[DFT (PBE)] NbTi3O8 (C222), +1.5% shear strain between [100] and [010]: maximum local spin moment = 0.161 μB, ΔE vs. the undeformed cell = 0.354 meV/atom, shear stress τ = 0.618 GPa
[DFT (PBE)] Mo4GaTe8 (F-43m, cubic), biaxially strained by +2% in the (001) plane, cell otherwise fixed: maximum local spin moment = 0.199 μB, ΔE vs. the undeformed cell = 8.235 meV/atom, mean biaxial stress (tension positive) = 2.602 GPa
[DFT (r2SCAN)] Nb3VO8 (Cmmm, orthorhombic), ε_[010] = -3%, uniaxial (remark: not the ground state; doubtful: the result may have an error that comes from the set-up or the analysis): maximum local spin moment = 1.714 μB
[PBE+U] GdIr2Cd2Al8 (Cmcm, orthorhombic): maximum local spin moment = 6.930 μB
[DFT (PBEsol)] Ba2CoCuO6 (P-3m1, trigonal), ε_[0001] = -1.5%, uniaxial (remark: doubtful): maximum local spin moment = 0.690 μB, ΔE vs. the undeformed cell = -1.455 meV/atom, applied uniaxial stress (σ > 0 for tension) = -3.893 GPa
[rev-vdW-DF2] H2MnO2 (C2/m, monoclinic): maximum local spin moment = 4.467 μB [experiment: H2MnO2 (trigonal, P-3m1): ordered moment = 4.9 μB (for Mn, 4.2 K)]
[DFT (PBE)] MnGa2Se4 (I-42m, tetragonal): maximum local spin moment = 4.075 μB [experiment: MnGa2Se4 (I-4): ordered moment = 4.8 μB (for Mn, neutron powder diffraction at 4.2 and 3 K)]
[DFT (PBEsol)] K2SrNiN6O12 (Fm-3), at 1.5 GPa: maximum local spin moment = 1.367 μB
[PBE+U] Gd2Fe2CoSi9 (Cmcm, orthorhombic): maximum local spin moment = 6.900 μB
[DFT-LDA] Cs3CoBr5 (I4/mcm, tetragonal), biaxially strained by +2% in the (001) plane, cell otherwise fixed: maximum local spin moment = 2.400 μB, ΔE vs. the undeformed cell = 2.861 meV/atom, mean biaxial stress (tension positive) = 0.623 GPa
[DFT (r2SCAN)] Mn3Co3B4O12 (R3, rhombohedral): maximum local spin moment = 4.510 μB
[DFT (r2SCAN)] CsNb2VO8 (P-3, trigonal): maximum local spin moment = 0.000 μB